Simulation summary

DFT (r2SCAN) run on olivine-type NaLuSiO₄, (120) surface plane finished: surface formation energy = 1.17 J/m^2
r2SCAN+rVV10 run on triclinic KNa(HNO₃)₄(NO₃)₂ [No. 1] finished: density = 2.14 g/cm3, signed distance to the hull of all other phases (positive above) = 20 meV/atom, crystal binding energy relative to isolated atoms = 3.73 eV atom⁻¹
DFT (r2SCAN) run on rhombohedral HfTi₂C₂Bi₂ [No. 166] finished: formation energy per atom = -0.72 eV atom⁻¹
DFT (r2SCAN) run on cubic Cu-Au-Sn compound Cu₃AuSn [No. 198], interstitial hydrogen (Hᵢ) finished: binding energy of an extra hydrogen atom to the host lattice = 0.14 eV, effective volume of one added hydrogen atom = 2.5 Å^3, net spin moment change of the simulation cell after inserting one hydrogen atom = 0.00 μB
r2SCAN+rVV10 run on rhombohedral cesium gallium arsenide Cs₃Ga₁₃As₁₀ [No. 148] finished: calculated electronic band gap = 0.48 eV
DFT (r2SCAN) run on monoclinic Sm₄Cd₂PdPtO₁₂ [No. 14] (remark: 4f moments left out) finished: net magnetization = 0.00 Bohr magnetons per atom
DFT (r2SCAN) run on monoclinic scandium hafnium nitride ScHf₅N₃ [No. 12] finished: formation energy per atom = -1.35 eV atom⁻¹
hybrid DFT (HSE06) run on rhombohedral aluminum chromium oxide Al₃CrO₆ [No. 146] finished: calculated minimum direct band gap = 5.66 eV
DFT (r2SCAN) run on tetragonal Ti-Pt-Al compound TiPt₅Al [No. 123] finished: density = 16.03 g/cm3, signed distance to the hull of all other phases (positive above) = 18 meV/atom, crystal binding energy relative to isolated atoms = 6.12 eV atom⁻¹, total DOS at the Fermi energy = 0.33 per eV per atom
hybrid DFT (HSE06) run on orthorhombic LiCuMgSiO₄ [No. 20] finished: formation energy per atom = -2.31 eV atom⁻¹
r2SCAN+rVV10 run on monoclinic Ag₆Be₃SnMoSiTe₁₂ [No. 8] (remark: the magnetic order is undecided) finished: net magnetization = 0.08 Bohr magnetons per atom
r2SCAN+D4 run on triclinic Bi₂NbO₅Cl [No. 2] finished: volume per atom = 15.4 A^3/atom
hybrid DFT (HSE06) run on tetragonal gallium aluminum antimonide GaAlSb₂ [No. 122] finished: calculated minimum direct band gap = 1.57 eV, calculated E_gap with SO coupling = 1.19 eV
DFT (PBEsol) run on tetragonal vanadium tungsten tin arsenide V₃W₁₃SnAs [No. 107] finished: K_0 = 235 GPa
DFT (r2SCAN) run on Ca3TeO6 [P21/c], (011) surface finished: surface formation energy = 1.26 J/m^2
DFT (r2SCAN) run on hexagonal platinum aluminum silicide Pt₆AlSi₂ [No. 189] finished: volume per atom = 14.8 A^3/atom
DFT (r2SCAN) run on monoclinic magnesium dimolybdate [No. 15] finished: volume per atom = 20.7 A^3/atom [experiment: MgMo2O7 (P21/c): volume 15.68 Å³/atom (diffraction)]
HSE06 with spin-orbit coupling where it matters, averaged at 300 K, over all directions run on orthorhombic cadmium beryllium selenide Cd₂BeSe₃ [No. 36], carriers: holes finished: average hole effective mass (HSE06) = 0.73 m₀
DFT (r2SCAN) run on cubic Sc-Ni-Ga compound Sc₂NiGa [No. 225] finished: G-modulus = 42 GPa, Young's modulus = 111 GPa
DFT (r2SCAN) run on orthorhombic sodium monophosphide [No. 19] finished: formation energy per atom = -0.52 eV atom⁻¹
DFT (r2SCAN) run on monoclinic calcium iron aluminum oxide Ca₂FeAlO₆ [No. 14] finished: volume per atom = 10.1 A^3/atom
hybrid DFT (HSE06) run on tetragonal lithium perrhenate [No. 110] finished: calculated electronic band gap = 5.82 eV
hybrid DFT (HSE06) run on orthorhombic Bi₃SbS₆ [No. 26] finished: calculated minimum direct band gap = 1.87 eV
DFT (r2SCAN) run on δ-Pd2Al3 [P-3m1], (0001) surface finished: WF = 4.38 eV
DFT (r2SCAN) run on monoclinic rubidium vanadium selenide Rb₂VSe₃ [No. 12], (111̄) surface plane finished: VBM depth below vacuum = 3.74 eV
DFT (r2SCAN) run on Cs2Ba4Ag2Au21 [C2/m] finished: G-modulus = 11 GPa, Young's modulus = 29 GPa
r2SCAN+rVV10 run on KLiAgSbSe4 [I-4] finished: K_0 = 28 GPa
DFT (r2SCAN) run on hexagonal barium molybdenum nitride Ba₄Mo₁₄N₂₁ [No. 174] finished: volume per atom = 12.3 A^3/atom
hybrid DFT (HSE06) run on MgZnTe2 [I-42d] finished: calculated minimum direct band gap = 2.79 eV
DFT (r2SCAN) run on monoclinic Co₄SiP₃ [No. 6] finished: formation energy per atom = -0.52 eV atom⁻¹
DFT (r2SCAN) run on L21 Ru₂FeSn, (110) surface plane finished: surface formation energy = 2.02 J/m^2
DFT (r2SCAN) run on hexagonal Ge₂NbN₄ [No. 194] finished: G-modulus = 72 GPa, Young's modulus = 176 GPa